compound	space group	case	theory	remark	result	experiment
tetragonal Cs<sub>2</sub>ZrBrI<sub>5</sub>	I4mm, tetragonal	-	PET-OMAD-S (machine-learned potential)	-	formation energy per atom -1.49 eV atom⁻¹	-
Ge3Si3N8	Pm	-	PBEsol	-	conduction-band effective mass 0.37 m_0	-
rhombohedral RbCd<sub>4</sub>P<sub>3</sub>	R-3m, rhombohedral	-	PBEsol	-	mass per unit volume 5.325 g cm⁻³; average nearest-neighbor distance ⟨d<sub>NN</sub>⟩ 2.690 Å; lattice parameter a 4.337 Å; c-axis length 36.06 Å; average of the 12 shortest interatomic distances from the Rb site 3.626 Å	-
cubic PbGe	F-43m, cubic	-	TPSS	-	average DOS within approximately ±0.2 eV of the Fermi level 0.182 states/eV per atom; mean Fermi speed 8.158 10⁵ m/s	-
fluorite CdF<sub>2</sub>	-	-	LDA	without LO-TO splitting	ω<sub>max</sub>(Γ) 322 cm⁻¹	highest zone-centre phonon 315 cm⁻¹ (300 K, Raman scattering)
tetragonal ordered Sc<sub>0.5</sub>In<sub>0.5</sub>N	P4/mmm, tetragonal	uniaxially strained by +1.5% along [001]	WC	-	conduction-band effective mass 0.11 m_0	-
monoclinic ordered W<sub>0.5</sub>Mo<sub>0.5</sub>Se<sub>2</sub>	C2/m, monoclinic	uniaxially strained by -4.5% along [010]	PBE+D3(BJ)	doubtful	orientationally averaged effective hole mass (harmonic average) 1.040 m_0	-
hexagonal ZrMoN<sub>2</sub>	P-6, hexagonal	-	SevenNet-l3i5 (machine-learned potential)	-	formation energy per atom -0.83 eV atom⁻¹	-